1. rhombohedral Zn<sub>3</sub>HgMgTe<sub>5</sub> in #160: PET-MAD-S 1.6 (machine-learned potential) volume 30.9 Å³/atom
2. L12 SnMg<sub>3</sub>: MS2 formation energy -0.16 eV/atom
3. rhombohedral SbAs in #160: HSE calculated band gap 0.00 eV [lab value: band gap = 0 eV (metallic, no gap)]
4. hexagonal Tl<sub>2</sub>Se in #194, at 0.5 GPa: PET-OMAD-S (machine-learned potential) volume 27.2 Å³/atom
5. orthorhombic Ta<sub>3</sub>RuO<sub>8</sub> in #65: GGA-PBE volume 11.8 Å³/atom
6. orthorhombic Al<sub>2</sub>Ga<sub>2</sub>InP<sub>5</sub> in #44: GGA-PBE electron effective mass 0.36 m_e
7. Zr3Ta3Mo2Si4 in Amm2: MACE-MPA-0 (machine-learned potential) (remark: without LO-TO splitting) highest zone-center phonon 322 cm-1
8. monoclinic NbTaLu<sub>2</sub>O<sub>8</sub> in #3, under biaxial strain of -1.2% in the (010) plane: GGA-PBE calculated smallest direct gap 3.887 eV